Formula  Space group  System  lab value  Functional  Remark  Volume [Å³ per atom]
Ni4Si3Ge  Pm, #6  -2.25% biaxial strain in the (010) plane  -  GFN1-xTB (tight binding)  doubtful: it relaxed to a cell whose proportions differ from the given one's by over 8%  14
bismuth tetrathiophosphate (BiPS4)  I-4, #82  -  BiPS4 (Ibca): volume = 24.13 Å³/atom (diffraction)  GGA-PBEsol  -  23
Y2GeSiO7  Cm, #8  +1% biaxial strain in the (010) plane  -  SevenNet-l3i5 (machine-learned potential)  -  14
MoWTe4  P-6m2  -  -  rev-vdW-DF2  -  25
indium gallium bismuth fluoride InGaBiF  P63mc, #186  -  -  PBE+D3(BJ)  -  28
tetragonal caesium superoxide  -  -2% biaxial strain in the (001) plane  unstrained CsO2 (I4/mmm): volume = 24.55 Å³/atom (diffraction)  GGA-PBEsol  -  21
cadmium zinc oxide CdZnO2  P3m1, #156  -0.5% biaxial strain in the (0001) plane  -  LDA  -  13
lithium scandium bromide LiScBr4  Cmmm, #65  -  -  PBE+D3(BJ)  -  27
scandium aluminum gallium oxide Sc2AlGaO6  R3, #146  +3.6% biaxial strain in the (0001) plane  -  GGA-PBE  -  11
intermetallic CoRu3  P-6m2, #187  -  -  MACE-MPA-0 (machine-learned potential)  -  13
trititanium aluminide (Ti3Al)  P63/mmc, #194  -  volume = 16.72 Å³/atom (300 K, diffraction)  GGA-PBEsol  -  16
tin titanium oxide SnTiO3  Amm2, #38  -  -  PET-OMAD-S (machine-learned potential)  -  12
Ga5BP6  Cm, #8  -  -  r²SCAN  -  19
24R-SiC  R3m  -1% biaxial strain in the (0001) plane  unstrained SiC (24-layer polytype, R3m): volume = 10.37 Å³/atom (diffraction)  PET-MAD-S 1.6+D3(BJ) (machine-learned potential)  -  10
intermetallic FeCo9  P-6m2, #187  at 4.5 GPa  -  GGA-PBE  -  11
α-zirconium chloronitride  Pmmn, #59  -  ZrNCl (R-3m): volume = 17.29 Å³/atom (diffraction)  MACE-MPA-0+D3(BJ) (machine-learned potential)  -  20
ScGaAl2O6  R3  -  -  SevenNet-l3i5 (machine-learned potential)  -  10
iron lanthanum bismuth oxide FeLa2BiO6  R-3, #148  -  -  r²SCAN  -  14
intermetallic CrFeNi2  Pmmm, #47  +1.6% biaxial strain in the (001) plane  -  GGA-PBE  -  12
Cd2SeTe  R3m  -  -  GGA-PBEsol  -  31
SiGe  Pmma  -  -  WC  -  22
intermetallic In2GaBi3  C222, #21  +0.8% biaxial strain in the (100) plane  -  GGA-PBEsol  -  28
ZnSnCSe  I212121  +1.5% uniaxial strain along [010]  -  GGA-PBE  -  20
Na2PO8Cl  P3  +3% uniaxial strain along [0001]  -  MACE-MPA-0 (machine-learned potential)  -  25
Na3ClI2  P-3m1  +1.5% biaxial strain in the (0001) plane  -  LDA  -  27
gallium aluminum arsenide Ga3AlAs4  Pm, #6  -1% biaxial strain in the (001) plane  -  GGA-PBEsol  -  23
SrPd  Cmcm  -  -  r²SCAN  -  27
tungsten rhenium oxide WReO6  Pmma, #51  +2% uniaxial strain along [100]  -  PET-OMAD-S (machine-learned potential)  -  14
iron palladium boride FePdB2  Amm2, #38  -  -  PET-OMat-S (machine-learned potential)  -  9
barium mercury tin oxide BaHg2SnO5  P3m1, #156  -  -  r2SCAN+D3(BJ)  -  14
titanium orthosilicate (TiSiO4)  P-421m, #113  -  -  GGA-PBEsol  -  9
Li2NiTiS4  P2/m  +2% uniaxial strain along [001]  -  GGA-PBEsol  -  15